DFT results

With HSE06, we obtain for GaBN<sub>2</sub> [P-4m2] (-1% uniaxial strain along [110]) a cell volume per atom of 8.3 Å³/atom.

Calculations on Pt<sub>2</sub>PdNi<sub>4</sub> [C2/m] (spins ferromagnetic) with PBEsol yield a calculated E<sub>g</sub> of 0.00 eV.

As measured, unstrained SrCu2O2 (I41/amd) has a band gap of 3.3 eV. With r2SCAN-L, we obtain for SrCu<sub>2</sub>O<sub>2</sub> [I4<sub>1</sub>/amd] (+2.25% uniaxial strain along [110], other dimensions held) a calculated smallest direct gap of 1.966 eV.

With HSE06, we obtain for Pb<sub>2</sub>CdS<sub>2</sub>Se [C2/m] a cell volume per atom of 25.5 Å³/atom.